formula	space group	case	method	result	experiment
hexagonal CrSi$_2$	-	uniaxial strain ε = +2.4% along [0001]	LDA	volume 12 Å³/atom	unstrained CrSi2 (P6422): volume 12.02 Å³/atom (diffraction)
Ag2Se	I4/mmm	-0.5% biaxial strain in the (001) plane	PBE	lattice constant a 4.537 Å; lattice constant c 6.491 Å; density 7.325 g/cm³; mean distance to the nearest neighbour 2.789 Å; shortest distance from Ag to its first shell of neighbours 2.789 Å; longest distance from Ag to its first shell of neighbours 2.789 Å	unstrained Ag2Se (P212121): density 8 g/cm³
orthorhombic RuSbAs	Pmn2$_1$	-	PET-OMat-S (machine-learned potential)	bulk modulus 127 GPa	-
orthorhombic RbLaZr$_2$O$_6$	Amm2	-	MACE-MPA-0 (machine-learned potential)	energy of formation -3.3 eV/atom	-
GaAl2As3	P3m1	+0.8% uniaxial strain along [1-100]	PBEsol	mean electron mass 0.08 m_e	-
tetragonal ordered Sn$_{0.25}$Si$_{0.75}$	P$\bar{4}$m2	uniaxial strain ε = +2.25% along [110]	PBE	volume 24 Å³/atom	-
orthorhombic WVC$_2$	Pmm2	shear strain of +3.6% between the [001] and [100] directions	optB86b-vdW	density of states within about 0.2 eV of the Fermi level 0.750 states/eV per atom; mean Fermi velocity 2.916 10⁵ m/s; energy relative to the unstrained cell 7.115 meV/atom; shear stress 6.433 GPa	-
trigonal Cd$_5$MgS$_3$Se$_3$	P3m1	-	r2SCAN	bulk modulus 55 GPa	-
hexagonal MnIn$_2$TiO$_6$	P$\bar{6}$m2	uniaxial strain ε = -1% along [11$\bar{2}$0]	MACE-MPA-0 (machine-learned potential)	energy relative to the unstrained cell 0.422 meV/atom; uniaxial stress, positive in tension -1.076 GPa	-
orthorhombic TaOTe	Pmn2$_1$	-	PBEsol	energy of formation -1.2 eV/atom	-
rhombohedral ordered Ge$_{1.5}$Sn$_{1.5}$N$_4$	R3	-	PET-OMAD-S (machine-learned potential)	lowest optical phonon at the zone centre (negative if imaginary) 89.88 cm⁻¹	-
trigonal CdGe$_2$I$_6$	P$\bar{3}$m1	shear strain of +2.25% between the [11$\bar{2}$0] and [1$\bar{1}$00] directions	rev-vdW-DF2	mean electron mass 0.63 m_e	-